According to DFT-PBE, Zr<sub>2</sub>CAl MAX phase has a computed bandgap energy of 0.0 eV.
At the DFT-PBE level, monoclinic Ti<sub>2</sub>MoGeSi<sub>5</sub> (Cm) shows a computed bandgap energy of 0.0 eV.
According to DFT-HSE06, Sc2O2Te (I4/mmm) has a computed bandgap energy of 0.6 eV.
According to DFT (LDA), orthorhombic cobalt nickel silicide (CoNi<sub>3</sub>Si<sub>8</sub>) (Pmmm) (+2% biaxial strain in the (001) plane) has a computed bandgap energy of 0.0 eV.
According to HSEsol, tetragonal strontium titanium vanadium oxide (Sr<sub>2</sub>TiVO<sub>6</sub>) (P4/mmm) has a computed bandgap energy of 0.0 eV.
According to DFT-r2SCAN, cubic lead thallium tantalum oxide (Pb<sub>2</sub>TlTaO<sub>6</sub>) (Fm-3m) has a computed bandgap energy of 2.5 eV.
At the HSEsol level, SnHfSi2O8 (Cmmm) (on the lattice of SnGeSi2O8) shows a computed bandgap energy of 5.1 eV.
According to DFT-PBEsol, orthorhombic hafnium nickel silicide (HfNiSi<sub>2</sub>) (Pmma) (at 12 GPa) has a computed bandgap energy of 0.0 eV.
At the RPBE level, Na2AuP (Cmcm) (+1% uniaxial strain along [001]) shows a computed bandgap energy of 0.4 eV.
At the DFT-PBE level, Ti3W3Al2C4 (P-3m1) (-0.75% biaxial strain in the (10-10) plane) shows a computed bandgap energy of 0.0 eV.
At the r2SCANh level, HfZrO4 (R-3m) shows a computed bandgap energy of 4.9 eV.
According to WC, Pb3Cd2Se5 (C2/m) (-2% biaxial strain in the (001) plane) has a computed bandgap energy of 0.4 eV.
In the lab, unstrained CdGa2Se4 (defect chalcopyrite, I-4) shows a band gap of 2.43 eV (298 K). According to HSE06@PBE, defect chalcopyrite CdGa2Se4 (I-4) (-3% biaxial strain in the (001) plane) has a computed bandgap energy of 2.2 eV.
According to DFT-PBE, cubic Ta-Mo-Ga compound Ta<sub>2</sub>MoGa (Fm-3m) (on the lattice of Ta2MoLi) has a computed bandgap energy of 0.0 eV.
When unstrained ZnSnO3 (R-3) is measured, the band gap is 3.7 eV (powder, optical absorption). At the HSE06@PBE level, monoclinic zinc tin oxide (ZnSnO<sub>3</sub>) (C2/m) (+3% uniaxial strain along [001]) shows a computed bandgap energy of 2.4 eV.
As measured, BiOCl (P4/nmm) has a band gap of 3.23 eV (powder, diffuse reflectance). At the PBE+D3(BJ) level, tetragonal BiOCl (P4/nmm) shows a computed bandgap energy of 2.7 eV.